Computed values

LiSbSe2 (space group R-3m) by G0W0 with spin-orbit coupling => calculated band gap 1.1 eV
Rb2PbCl6 (rubidium hexachloroplumbate(IV)) (space group Fm-3m) by HSE06 => calculated band gap 2.3 eV
MgSc2S4 (magnesium scandium sulfide) (space group C2/m) by r²SCAN+rVV10 => calculated band gap 1.6 eV; vs experiment: MgSc2S4 (Fd-3m): band gap = 3.0 eV (powder, 300 K, optical)
ScHfOsIr intermetallic (space group F-43m) by r²SCAN => calculated band gap 0.0 eV
CaSb2S3I2 (space group C2/m) by r²SCAN+rVV10 => calculated band gap 1.6 eV
Na2SiO3 (disodium metasilicate) (space group Cmc21) by DD-r²SCANH => calculated band gap 8.4 eV
LiTaO2F2 (space group I-4m2) by HSE06 => calculated band gap 4.0 eV
actinium silver oxide AcAgO2 (space group P63/mmc) by r²SCAN => calculated band gap 2.9 eV